Simulation summary

HSE06@PBE predicts that CsCl-type BrCs in Pm-3m has a calculated band-gap energy of 5.53 eV. In the lab, BrCs (Pm-3m) shows a band gap of 7.3 eV (CsCl type, mostly low-temperature values).
AM05 gives CaH2 in Fm-3m (at 3 GPa) an average volume per atom of 12.3 Å³/atom. In the lab, CaH2 (Pnma) at ambient pressure shows a volume of 12.25 Å³/atom (150 K, diffraction).
DFT (PBEsol) gives AgLiNbO6Ta in R3 (remark: doubtful) a m_h* (harmonic average over directions) of 1.847 m0.
r2SCAN meta-GGA gives zinc blende GaSb in F-43m an average volume per atom of 28.8 Å³/atom.